1. HfTa₄WN₆ (P3): r2SCAN meta-GGA net magnetic moment 0.0 μB/atom
2. AgGaTe₂ (I4̄2d): r2SCAN meta-GGA electronic permittivity by r2SCAN 9.92; vs experiment: electronic permittivity 11.86 (chalcopyrite, in the basal plane)
3. Rb₂Li₂Mg₃H₃F₇ (I4mm): r2SCAN+rVV10 bulk modulus 64 GPa
4. Ta₉As (Cmcm): r2SCAN+rVV10 volume 18 Å³/atom
5. CsBa₂SiO₄F (I4/mcm): HSE06 hybrid DFT theoretical band gap 6.0 eV
6. SrBrF₅ (P2₁/m), (001) surface plane: r2SCAN meta-GGA surface energy 0.2 J/m2
7. Nb₃Tc₄ZnSi (I4mm), spin-orbit: if heavy: phonons alone in r2SCAN, at 300 K phonon-limited resistivity at 300 K in r2SCAN, with any correction for spin-orbit coupling 19.51 μΩ cm, mean free path of electrons at 300 K in r2SCAN, with any correction for spin-orbit coupling 11.8 nm
8. Tb2Hf2O7 (Fd-3m), (211) surface: r2SCAN meta-GGA surface energy 1.9 J/m2
9. TiWO₄ (P2₁/c), (010) surface plane: r2SCAN+rVV10 surface energy 1.5 J/m2
10. zinc blende ZnTe: r2SCAN+rVV10 volume 28 Å³/atom; vs experiment: volume 28.22 Å³/atom (diffraction)
11. LiBe₂BO₄ (Pc), temperature: 300: Boltzmann equation in r2SCAN mean lattice thermal conductivity in r2SCAN at 300 K 69.0 W/(m K), lattice thermal conductivity in its worst direction at 300 K by the Boltzmann equation in r2SCAN 58.33 W/(m K), ratio of the best direction's lattice thermal conductivity to the worst's at 300 K by the Boltzmann equation in r2SCAN 1.40, mean width of the phonons, as a share of their frequency, at 300 K by the Boltzmann equation in r2SCAN 0.34 %, share of the lattice thermal conductivity that is tunnelling between modes at 300 K by the Boltzmann equation in r2SCAN 0.53 %
12. CdAu2SnSe4 (C2/c): r2SCAN meta-GGA formation energy -0.3 eV/atom
13. Sc₃TiN₄ (Pm3̄m), spin-orbit: if heavy: r2SCAN meta-GGA phonon-limited resistivity at 300 K along the best direction in r2SCAN, with any correction for spin-orbit coupling 27.38 μΩ cm, ratio of the highest to the lowest resistivity by direction in r2SCAN, with any correction for spin-orbit coupling 1.00, phonon-limited resistivity at 77 K by Ziman's formula 2.08 μΩ cm, rise of the phonon-limited resistivity with temperature at 300 K in r2SCAN, with any correction for spin-orbit coupling 0.440 % per K, Drude lifetime of the electrons at 300 K in r2SCAN, with any correction for spin-orbit coupling 9.1 fs, plasma energy in r2SCAN, with any correction for spin-orbit coupling 4.43 eV
14. In₂GaSiS₃ (P3̄m1): HSE06+D3 volume 23 Å³/atom
15. CsZn₂Bi₂ (I4/mmm): r2SCAN meta-GGA shear modulus 13 GPa, Young's modulus 33 GPa
16. Rb5SnP3 (Pnma): r2SCANh theoretical band gap 1.4 eV